DFT results

With DFT-LDA, we obtain for MgSb2 (space group #38) a ΔHf of -0.06 eV/atom.

Calculations on Al3As2Sb (space group P3m1) (+1.5% biaxial strain in the (10-10) plane) with DFT-LDA yield a theoretical band-gap energy of 0.61 eV.

With DFT (PBE), we obtain for GeZr2O6 (space group #21) (using the GeTi2O6 cell parameters) an avg. NN distance rNN of 1.796 Å and an average distance from the Zr site to its 4 nearest neighbors of 1.910 Å.

With r2SCAN meta-GGA, we obtain for IrNi3Si4 (space group Cc) (+1.6% uniaxial strain along [001]) a cell volume per atom of 12.7 A^3/atom.

With SevenNet-l3i5 (machine-learned potential), we obtain for TiCoIr (space group #74) a ΔHf of -0.47 eV/atom.

Calculations on a sheet of H2MnO2 (+2% biaxial strain in its plane) with DFT (PBEsol) yield a magnetic moment per atom of 1.00 μB/atom.

Calculations on Mn3Co2IrGe6 (space group #65) with optB88-vdW yield a magnetic moment per atom of 0.43 μB/atom.

With DFT (PBEsol), we obtain for Al9PtNi2 (space group P4/mmm) a mass per unit volume of 5.409 g/cm³, an avg. NN distance rNN of 2.672 Å, a cell parameter a of 3.863 Å, a unit-cell parameter c of 11.43 Å and an average first-shell bond length around the Al site of 2.781 Å.

Calculations on InGaO3 (space group #148) (-0.5% equibiaxial strain in (0001)) with DFT (PBEsol) yield an electron effective mass of 0.18 m₀.

With RPBE, we obtain for Be2Ta (space group Fd-3m) (at 9 GPa) a mean density of states in a window of roughly ±0.2 eV centred on EF of 0.606 states/eV per atom.

Calculations on tetragonal BaTiO3 (space group P4mm) (+0.8% biaxial strain in the (100) plane) with HSEsol (remark: doubtful: it includes the strain energy of another functional's geometry) yield a strain energy per atom of 1.406 meV per atom.

With DFT (PBE), we obtain for ordered Hf0.25Zr0.75O2 (space group #65) (using the HfSn3O8 cell parameters) a hole eff. mass (directional harmonic avg.) of 1.973 m₀.

Calculations on ordered Al0.5In0.5 (space group #221) with DFT (PBE) yield a mean density of states in a window of roughly ±0.2 eV centred on EF of 0.466 states/eV per atom and a mean Fermi speed of 14.07 10⁵ m/s.

Calculations on Nb4CrC2N3 (space group #187) with PET-OMat-S (machine-learned potential) yield a lowest zone-centre optic mode frequency (negative when imaginary) of 111.9 cm⁻¹.

Calculations on Nb4MoCN4 (space group #160) with DFT (PBE) yield a mass per unit volume of 8.234 g/cm³, an avg. NN distance rNN of 2.191 Å, a cell parameter a of 3.139 Å, a unit-cell parameter c of 37.98 Å and an average distance from the Mo site to its 6 nearest neighbors of 2.192 Å.

With SCAN, we obtain for antiperovskite MgCo3C (remark: doubtful) a mean density of states in a window of roughly ±0.2 eV centred on EF of 1.172 states/eV per atom and a spin polarization near the Fermi level of -73.23 %.

Calculations on TaNb2C3 (space group #12) (C2/m-type order, 50% pairs of dissimilar atoms) with DFT (PBEsol) yield a mean density of states in a window of roughly ±0.4 eV centred on EF of 0.434 states/eV per atom and a configurational energy relative to the ordered C2/m structure containing 44% unlike pairs of -0.404 meV per atom.

With r2SCAN meta-GGA, we obtain for AuScTe2 (space group #160) a theoretical band-gap energy of 0.00 eV.

With MS2, we obtain for ordered CsBaCl1.5Br1.5 (space group #25) (remark: doubtful) a hole eff. mass (directional harmonic avg.) of 2.578 m₀.

With HSE06 hybrid DFT, we obtain for BiAl3O6 (space group #146) a theoretical minimum direct energy gap of 4.018 eV.

With DFT (PBE), we obtain for La3YMn4Si4 (space group P4mm) a cell parameter a of 3.975 Å and a unit-cell parameter c of 15.53 Å.

Calculations on TiFePdSi2 (space group #119) with PET-OMat-S (machine-learned potential) yield a lowest zone-centre optic mode frequency (negative when imaginary) of 117.4 cm⁻¹.

Calculations on TiPtSi (space group #216) with optB88-vdW yield a bulk elastic modulus of 165 GPa.

In the lab, HfSiO4 (I41/amd) shows a formation enthalpy of -2050 kJ/mol (powder, 298 K, drop solution calorimetry). Calculations on HfSiO4 (space group #115) with r2SCAN meta-GGA (remark: doubtful: it includes the strain energy of another functional's geometry) yield a ΔHf of -2.90 eV/atom.